Simulation summary

| Crystal | Space group | System | Theory | Remark | Result | measured |
|---|---|---|---|---|---|---|
| rhombohedral graphite (C) | - | sheet, 2 layers | LDA | doubtful | E_vac − EF 4.52 eV | C (graphene monolayer, P63/mmc): work function 4.4 eV (monolayer, UPS) |
| BaSrSn2O4 | P21 | - | PBEsol | - | avg. distance from Ba to its 6 NNs 2.747 Å; avg. distance from Sr to its 6 NNs 2.731 Å | - |
| ordered SnSe0.75S1.25 | - | sheet | PBE0@PBE | doubtful | ionization energy 7.15 eV | - |
| A15 IrCr3 | - | - | r2SCAN | - | lattice parameter along the a axis 4.605 Å | a = 4.668 Å (A15) |
| cubic YB6(111) surface | Pm-3m | 9.5 Å film | r2SCAN | - | calculated electronic band gap 0.00 eV | - |
| corundum-type Ga2O3 | - | - | LDA | - | ΔEf -2.25 eV/atom | Ga2O3 (C2/m): formation enthalpy -1083.5 kJ/mol (298 K) |
| monoclinic ordered GeS0.5Se0.5 | P2_1/m | sheet, 2 layers | rev-vdW-DF2 | - | ionization energy 4.84 eV | GeS0.5Se0.5 (alloy, Pnma): ionisation energy 5.6 eV (XPS) |
| rhombohedral ordered MgGe0.5Si0.5O3 | R3 | neutral silicon antisite on the germanium site, 40-atom cell, from the pure elements | MACE-MPA-0 (machine-learned potential) | - | defect formation energy -2.77 eV | - |
| orthorhombic ordered Zr0.5Ti0.5GeO4 | Immm | - | PBEsol | - | ΔEf -2.47 eV/atom | - |
| hexagonal TiAs | P6_3/mmc | lead substituting for arsenic (site 2 of 2), 1 in 16 | PBE | - | substitution energy E_sub 2.14 eV | - |
| Sr7CaIn2Bi2 | Fmm2 | - | PBE+SOC | - | DOS within ~0.4 eV of EF 0.651 states/eV per atom | - |
| rhombohedral Pb2GaHg2Pt | R-3m | neutral platinum vacancy, 24-atom cell | PBE | - | average outward displacement of the defect's nearest neighbors -0.060 Å; largest atomic shift in the host crystal 0.380 Å | - |
| trigonal GaScCu2O4 | P-3m1 | - | PBE | - | lattice parameter along the a axis 3.139 Å; cell parameter along the c axis 11.53 Å | - |
| B1 PbTe(001) surface | - | 9.8 Å film | PBE+SOC | - | ionization energy 4.49 eV | PbTe (Fm-3m): ionisation energy 5 eV (photoemission threshold) |
| monoclinic ordered Mg0.5Zn0.5O(010) surface | Cm | 8.3 Å film | PBE | - | mean nearest-neighbor separation 1.941 Å; film thickness measured between the outermost atomic centers 6.615 Å; smallest interatomic separation 1.877 Å | - |
| β-MoTe2 | - | arsenic substituting for tellurium (site 2 of 4), 6.25% As | rVV10 | - | DOS within ~0.4 eV of EF 0.376 states/eV per atom | - |
| 15R-ZnS | R3m | bismuth substituting for sulfur (site 4 of 5), 1 in 20 | PBEsol+U | doubtful: the moment doesn't fit the electron count, so bands are partly filled on this k-mesh | calculated maximum gap around the Fermi energy 0.596 eV; calculated E_gap (HOMO-LUMO) 0.000 eV | undoped ZnS (phase not stated): band gap 3.6 eV (300 K) |
| monoclinic Ge2SiC3(010) surface | Cm | 8.0 Å film | PBE | - | calculated electronic band gap 0.00 eV | - |
| rhombohedral ordered Mg0.5Zn0.5S | R3m | - | PBEsol | - | calculated electronic band gap 2.37 eV | - |
| rhombohedral BiSbTe3 | R-3m | sheet, 3 layers | PBE+D3(BJ) | - | cleavage energy Ecl 0.47 J m⁻² | - |
| orthorhombic Al2GaP3 | Imm2 | neutral interstitial hydrogen, 30-atom cell, from the pure elements | PBE | - | defect formation energy 1.81 eV | - |
| rhombohedral HfNb2TaC3 | R3m | neutral hafnium vacancy, 28-atom cell, from the pure elements | r2SCAN+SOC | doubtful: it includes the strain energy of another functional's geometry | defect formation energy 3.97 eV | - |
| SrAl2Si2 | - | (11-20) film, about 8 Å thick (on the ordered crystal's own axes), with Y for the outermost Sr | PBEsol | doubtful | DOS within ~0.2 eV of EF 0.465 states/eV per atom | - |
| MgO | - | (001) film, about 8 Å thick, with Zn for the outermost Mg | HSE06@PBE | - | calculated direct gap Eg,dir 4.271 eV | - |